First-principles data

crystal; symmetry; system; observed; theory; remark; result
ZnBr2; I-42d; (110) surface, 6.1 Å film; -; PBEsol; -; calculated smallest direct gap 3.306 eV
ZrS2; -; (001)-oriented slab, ~13 Å thick, outermost S replaced by Te; -; HSE06; doubtful: the gap is so narrow that the bands may be crossed or inverted; calculated smallest direct gap 0.469 eV
Hg2SSe; I-42d; (110) surface, 10.6 Å film; -; HSE06; -; calculated smallest direct gap 1.129 eV
InGa4Sb5; Imm2, no. 44; (100) surface plane, 8.8 Å thick film; -; HSE06; -; calculated smallest direct gap 1.200 eV
Hf2CN4; P-3m1; (10-11) surface, 11.3 Å film; -; HSE06; -; calculated smallest direct gap 3.955 eV
WTiSiC3; P3m1, no. 156; (11-20) surface plane, 6.3 Å thick film; -; HSE06; doubtful; calculated smallest direct gap 0.336 eV
HfSnS4; P21/m; sheet, 2 layers; -; HSE12; -; calculated smallest direct gap 2.800 eV
CdHg2Se2Te; Cmc21, no. 36; -; -; HSE06; -; calculated smallest direct gap 0.459 eV
Hg2Zn3S2Te3; Imm2; (100) surface, 8.4 Å film; -; TASK; -; calculated smallest direct gap 1.323 eV
CsPdBr3; C2/m; -; -; HSE06; -; "calculated smallest direct gap 2.706 eV; hole mass (harmonic mean over directions) 2.080 m_e"
InAl3N4; R3m, no. 160; -; -; HSEsol+SOC; -; calculated smallest direct gap 2.488 eV
Pb5Se3Te2; Immm, no. 71; (010) surface plane, 12.5 Å thick film; -; HISS+SOC; -; calculated smallest direct gap 0.763 eV
Cs2AgAuCl2Br4; I4/mmm; (100) surface, 7.5 Å film; -; PBEsol; -; calculated smallest direct gap 1.457 eV
Ra2AsI; R-3m, no. 166; -; -; HSE06; -; calculated smallest direct gap 1.952 eV
KPbBi; P63mc, no. 186; -; -; HSE06; -; calculated smallest direct gap 0.579 eV
AgCuAl2Se4; I-42m, no. 121; (100) surface plane, 8.4 Å thick film; -; HSE06; -; calculated smallest direct gap 1.643 eV
In4GaAsSb4; Imm2, no. 44; -; -; HISS; -; "calculated smallest direct gap 0.420 eV; hole mass (harmonic mean over directions) 0.070 m_e"
KAg2PSe4; I-42m, no. 121; (100) surface plane, 6.8 Å thick film; -; HSE06; -; calculated smallest direct gap 2.224 eV
TiHf2S6; P-31m, no. 162; two-dimensional structure, 2 layers thick; -; r2SCAN+rVV10; -; calculated smallest direct gap 1.390 eV
Rb2HOCl; P21/m, no. 11; (010) surface plane, 8.8 Å thick film; -; HSE06; -; calculated smallest direct gap 4.670 eV
MgHgTe2; I-42d; (110) surface, 11.4 Å film; -; HISS; -; calculated smallest direct gap 2.388 eV
KBaSb; P63/mmc, no. 194; (11-20) surface plane, 6.0 Å thick film; -; PBEsol; doubtful: the gap is so narrow that the bands may be crossed or inverted; calculated smallest direct gap 0.105 eV
KZnSb; P-6m2, no. 187; (11-20) surface plane, 9.0 Å thick film; -; HSE06; -; calculated smallest direct gap 1.409 eV
CdF2; P42/mnm, no. 136; -; CdF2 (Fm-3m): smallest direct gap = 8.7 eV; HSEsol+SOC; -; calculated smallest direct gap 4.818 eV
MgPbS2; R-3m, no. 166; -; -; N12; -; calculated smallest direct gap 1.557 eV
CaV2O6; C2/c, no. 15; -; -; WC; -; calculated smallest direct gap 3.301 eV
Ga3N2P; Imm2; -; -; HSE06; -; calculated smallest direct gap 1.085 eV
PbS2; Pnnm, no. 58; (010) surface plane, 10.5 Å thick film; -; evGW0@PBEsol; -; calculated smallest direct gap 1.568 eV
InBiS2; C2/m, no. 12; (010) surface plane, 7.4 Å thick film; -; HISS; -; calculated smallest direct gap 0.595 eV
ZrTaO4; P21/c, no. 14; (001) surface plane, 10.5 Å thick film; -; r2SCAN-L; -; calculated smallest direct gap 0.570 eV
Li2NbO3; C2/m, no. 12; (010) surface plane, 13.2 Å thick film; -; PBEsol; -; calculated smallest direct gap 0.864 eV
Pb2SnS3; -; (100) film, about 8 Å thick ({110} on the underlying cubic axes), with Cd for the outermost Pb; -; r2SCAN+rVV10; -; calculated smallest direct gap 1.101 eV